DFT results

Compound & Symmetry & System & Theory & Remark & Result & experiment \\
\hline
BiK$_2$Na & #194 & - & r2SCAN+D4 & - & calculated lowest direct band-gap energy E$_{dir}$ 0.403 eV & - \\
tetragonal CaO$_3$Ti & #140 & +1.5% axial strain along [110] at fixed cross-section & GW (G0W0@HSE06) & - & calculated lowest direct band-gap energy E$_{dir}$ 4.299 eV & unstrained CaO3Ti (orthorhombic perovskite, Pnma): smallest direct gap 3.5 eV (Gamma-Gamma, approximate) \\
Al$_4$B$_3$P$_7$ & #44 & - & r2SCAN+rVV10 & - & calculated lowest direct band-gap energy E$_{dir}$ 1.143 eV & - \\
Cs$_3$S$_4$Ta & #121 & - & DFT-HSE06 & - & calculated lowest direct band-gap energy E$_{dir}$ 3.657 eV; harmonic average of the effective mass of holes over crystal directions 2.314 m₀ & - \\
Cs3AsO4 & Imm2 & - & B1WC & - & calculated lowest direct band-gap energy E$_{dir}$ 4.788 eV & - \\
Pt$_4$S$_{10}$Sn & #12 & P = 1.5 GPa & HSE06+D3(BJ) & - & calculated lowest direct band-gap energy E$_{dir}$ 1.605 eV & - \\
BaHIS & #186 & - & PBEsol+D3(BJ) & - & calculated lowest direct band-gap energy E$_{dir}$ 3.837 eV & - \\
Cd$_4$HfO$_8$Si & #10 & - & DFT-HSE06 & - & calculated lowest direct band-gap energy E$_{dir}$ 2.814 eV; harmonic average of the effective mass of holes over crystal directions 2.413 m₀ & - \\
PtS$_8$SnTi$_2$ & #156 & (0001) biaxial strain, ε = -2.4% & GLLB-SC & - & calculated lowest direct band-gap energy E$_{dir}$ 1.040 eV & - \\
BaCu$_2$Se$_2$ & #62 & - & evGW@r2SCAN & - & calculated lowest direct band-gap energy E$_{dir}$ 1.279 eV; median photon energy of the optical transitions 4.673 eV & band gap 1.63 eV (diffuse reflectance) \\
CGeSi & #119 & (001) biaxial strain, ε = +1.5% & DFT-HSE06 & doubtful & calculated lowest direct band-gap energy E$_{dir}$ 0.609 eV & - \\
Cs$_2$Se$_5$ & #12 & keeping the Cs$_2$Te$_5$ lattice & DFT (LDA) & - & calculated lowest direct band-gap energy E$_{dir}$ 0.511 eV & - \\
ordered In$_{0.6}$Ga$_{0.4}$P$_{0.4}$As$_{0.6}$ & #8 & - & DFT-HSE06 & - & calculated lowest direct band-gap energy E$_{dir}$ 1.001 eV & - \\
C$_{13}$H$_6$Te$_{12}$ & #2 & - & HSE06+D3(BJ) & doubtful & calculated lowest direct band-gap energy E$_{dir}$ 0.751 eV & - \\
wurtzite AlN & P63mc & +3% shear strain between [1-100] and [11-20] & TM & - & calculated lowest direct band-gap energy E$_{dir}$ 4.280 eV & unstrained AlN (hexagonal, P63mc): band gap 5.9 eV (293 K) \\
Pd2TeSeO6 & Cm & +2% uniaxial strain along [010] & QSGW & - & calculated lowest direct band-gap energy E$_{dir}$ 3.488 eV & - \\
ordered Hf$_{0.5}$Zr$_{0.5}$OSe & #25 & P = 2.5 GPa & HSE06@PBE & - & calculated lowest direct band-gap energy E$_{dir}$ 1.836 eV & - \\
C$_4$H$_{12}$I$_4$N$_2$ & #2 & P = 3 GPa & rVV10 & - & calculated lowest direct band-gap energy E$_{dir}$ 1.485 eV & - \\
MgZnSe2 & I-42d & - & DFT-HSE06 & - & calculated lowest direct band-gap energy E$_{dir}$ 3.057 eV & - \\
In2Ge2O7 & Fd-3m & - & PBE0 & - & calculated lowest direct band-gap energy E$_{dir}$ 3.898 eV & In2Ge2O7 (C2/m): band gap 4.43 eV \\
CdSiP2 & I-42d & -1.6% uniaxial strain along [110] & GW (G0W0@r2SCAN) & - & calculated lowest direct band-gap energy E$_{dir}$ 2.094 eV & unstrained CdSiP2 (I-42d): smallest direct gap 2.71 eV (300 K, reflectance spectra) \\
F$_6$NO$_2$Sb & #65 & P = 2 GPa & DD-r2SCANH & - & calculated lowest direct band-gap energy E$_{dir}$ 9.874 eV; median photon energy of the optical transitions 18.55 eV & - \\
rock-salt YN & Fm-3m & +1% uniaxial strain along [001] & PBE0 & - & calculated lowest direct band-gap energy E$_{dir}$ 2.214 eV & unstrained YN (Fm-3m): smallest direct gap 1.45 eV (powder, optical absorption edge) \\
Al6Si5 & R-3c & - & QSGW & - & calculated lowest direct band-gap energy E$_{dir}$ 1.380 eV & - \\
ordered Hg$_{0.2}$Cd$_{0.8}$Se$_{0.2}$Te$_{0.8}$ & #8 & P = 4.5 GPa & B1WC & - & calculated lowest direct band-gap energy E$_{dir}$ 1.186 eV & - \\
NaLaO2 & I41/amd & - & DFT-HSE06 & - & calculated lowest direct band-gap energy E$_{dir}$ 4.649 eV & - \\
SSeZr & #115 & -0.5% strain applied along the [100] axis & DFT-HSE06 & - & calculated lowest direct band-gap energy E$_{dir}$ 0.743 eV & - \\
BeCd$_2$HgTe$_4$ & #8 & - & DFT-HSE06 & - & calculated lowest direct band-gap energy E$_{dir}$ 1.390 eV; harmonic average of the effective mass of holes over crystal directions 0.231 m₀ & - \\
YLuH2O2S2 & Pm & - & r2SCAN0 & - & calculated lowest direct band-gap energy E$_{dir}$ 5.332 eV & - \\
Mg$_2$Pb$_2$Se$_5$Sn & #107 & - & DFT-PBEsol & - & calculated lowest direct band-gap energy E$_{dir}$ 0.365 eV & - \\
C$_{14}$H$_4$O$_{12}$ & #2 & - & GW (G0W0@r2SCAN) & - & calculated lowest direct band-gap energy E$_{dir}$ 4.702 eV & - \\
NaBi2S3F & P21/m & - & DFT-HSE06 & - & calculated lowest direct band-gap energy E$_{dir}$ 2.511 eV; median photon energy of the optical transitions 4.688 eV & - \\